Simulation summary

[r²SCAN] rhombohedral aluminum carbide, substitutional Li impurity at the Al site (site 2 of 2), 1 of 16 replaced: lattice parameter a = 3.345 Å, c = 24.85 Å, doped-site bond distance d_avg, averaged over the 4 nearest neighbours = 2.223 Å, relative variation of the volume per atom = 0.340 %
[r²SCAN] Zr₆AlN(112̄0) surface (R3̄), 4.2 Å thick: calculated E_gap = 0.00 eV
[PET-OMat-S (machine-learned potential)] CoNi₄Al₅ (C2/m): volume per atom = 12.0 Å3/atom
[GGA-PBEsol] Ba₂NiF₆ (P3̄m1) (remark: without LO-TO splitting): highest-frequency Γ mode without LO–TO splitting = 452 1/cm
[GGA-PBEsol] Mg3Zn4S2Se5 (R3m), As substituting for S (next to 4 Zn), 1 in 6 (remark: doubtful: the moment doesn't fit the electron count, so bands are partly filled on this k-mesh): total magnetization of the cell = 0.750 μB, max. atomic spin moment ms = 0.183 μB
[vdW-DF-C09] CoPt4Cu5 (P-1), (001) surface, 11.3 Å film: total magnetic moment per atom = 0.26 μB/atom
[GGA-PBEsol] MgCdZn4O6 (C2/m), (100) surface, 19.5 Å film: E_vac − E_VBM = 5.50 eV
[r²SCAN] Ti2PdCu2Zn2 (R-3m): density of states within about 0.2 eV of the Fermi energy = 0.359 states/eV per atom, electron spin polarization in an energy window around EF = -1.37 %, G_VRH = 48.98 GPa, VRH Young's modulus = 131.6 GPa, C11 = 273.8 GPa, C12 = 102.5 GPa
[HSE] ZrInSn(001) surface (Cmcm), 4.2 Å thick: vacuum work function = 4.08 eV
[r²SCAN] TaCuZn₂(110) surface (P4mm), 7.9 Å thick: surface energy per unit area = 1.88 J/m2
[GGA-PBEsol] Y₈Ge₅Te (I4̄), substitutional Si impurity at the Ge site (site 1 of 2), 1 of 10 replaced: ΔE_sub = 0.33 eV
[HISS] suredaite (PbSnS₃), (010) surface, 3.9 Å thick: calculated E_gap = 3.47 eV; vs lab value: bulk PbSnS3 (orthorhombic, Pnma): band gap = 1.05 eV
[HSE] Sc₂BiSbO₈ (Immm): mean bond length at the Sb site for 6-fold coordination = 1.996 Å
[r2SCAN+rVV10] InGa₃Al₂N₆(101̄0) surface (P31m), 9.6 Å thick: calculated E_gap = 2.28 eV
[r²SCAN] RuCo₂PtAl₄ (Cmmm), neutral Co vacancy, 32-atom supercell (remark: doubtful): density of states within about 0.4 eV of the Fermi energy = 0.264 states/eV per atom, electron spin polarization in an energy window around EF = 3.98 %, total magnetization of the cell = 1.902 μB, max. atomic spin moment ms = 0.876 μB
[SOGGA11] CaZn₇O₈ (P3m1), substitutional Li impurity at the Zn site (site 1 of 3), 7.14% Li substitution: calculated largest Eg near the Fermi energy = 1.653 eV, calculated E_gap (HOMO-LUMO) = 0.000 eV
[r²SCAN] MgPd4Zn3 (P4/mmm), neutral Pd-on-Mg antisite, 32-atom cell: avg. 1NN radial relaxation around the defect (+ outward, − inward) = -0.006 Å, largest displacement magnitude among host-lattice atoms = 0.103 Å
[BEEF-vdW] Hg3ZnTe4 (Amm2), As substituting for Te (next to 3 Hg and 1 Zn), 6.25% As: calculated E_gap (HOMO-LUMO) = 0.000 eV
[r2SCAN+D3(BJ)] Sc₂Hf₂N₃ (P1̄): density of states within about 0.4 eV of the Fermi energy = 0.306 states/eV per atom
[r²SCAN] hafnium molybdate, neutral O vacancy (2-fold site) in a sheet, 33-atom supercell: thickness between the outermost atoms = 6.873 Å, largest displacement magnitude among host-lattice atoms = 0.988 Å
[LAK] Nb2MoWSe8 (Pm): density of states within about 0.4 eV of the Fermi energy = 0.390 states/eV per atom
[r2SCAN+rVV10] CaFeSn3 (I4mm), neutral Sn vacancy (2-fold site), 25-atom cell: density of states within about 0.4 eV of the Fermi energy = 0.545 states/eV per atom, electron spin polarization in an energy window around EF = -33.75 %, total magnetization of the cell = 12.17 μB, max. atomic spin moment ms = 2.826 μB
[HSE] Cd₂HgZnTe₄ (Pm), substitutional In impurity at the Hg site, 1 of 4 replaced: calculated largest Eg near the Fermi energy = 0.996 eV, calculated E_gap (HOMO-LUMO) = 0.000 eV
[sX-LDA] RaCd₂P₂ (I4/mmm): electron effective mass m* = 0.29 m₀
[r²SCAN] TaNO (C2/m), Na substituting for Ta (next to 4 N and 2 O), 1 in 16: calculated largest Eg near the Fermi energy = 1.336 eV, calculated E_gap (HOMO-LUMO) = 1.336 eV; vs lab value: undoped TaNO (C2/m): optical gap = 2.15 eV (roughly, at an unstated temperature)
[LDA] RhNi₃Si₂(010) surface (Pmc2₁), 6.9 Å thick: vacuum work function = 4.85 eV
[GGA-PBEsol] CaPt₂GaSi (Cmme): density of states within about 0.4 eV of the Fermi energy = 0.521 states/eV per atom
[r2SCAN+rVV10] Hf3SSe2Te3 (R3), sheet, 2 layers (remark: doubtful: the gap is so narrow that the bands may be crossed or inverted): calculated Eg (direct) = 0.913 eV
[HISS] wurtsalt ZnZrN2 (P3m1), (11-20) surface, 4.9 Å film: E_vac − E_CBM = 1.74 eV
[r²SCAN] Co₃Ni (I4/mmm) (remark: without LO-TO splitting): highest-frequency Γ mode without LO–TO splitting = 265 1/cm
[HISS] scandium oxychloride (Pmmn), 2D sheet, layer count 1 (remark: doubtful): electron effective mass m* = 1.13 m₀
[HISS] MgTaGe, (001) film, about 14 Å thick (on the ordered crystal's own axes), with In for the outermost Mg: vacuum work function = 4.53 eV